Calculated properties

formula  space group  system  observed  method  result
AsIMg<sub>2</sub>  R3m  [11-20] axis strained uniaxially by -1.5%  -  SCAN  mean atomic volume 31.5 A^3/atom
tungsten hafnium oxide (WHfO<sub>4</sub>)  Pnc2  -  -  DFT (LDA)  near-Fermi-level density of states (DOS, window half-width ≈ 0.4 eV) 0.572 states/eV per atom
Ti3C2Si  P63/mmc  +1.5% biaxial strain in the (11-20) plane  unstrained Ti3C2Si (P63/mmc): volume = 11.96 Å³/atom (diffraction)  DFT-PBE  mean atomic volume 12.4 A^3/atom
CoGeLi<sub>2</sub>O<sub>4</sub>  P2/m  [010] axis strained uniaxially by +1%  -  rigid-ion Morse (force field)  mean atomic volume 9.0 A^3/atom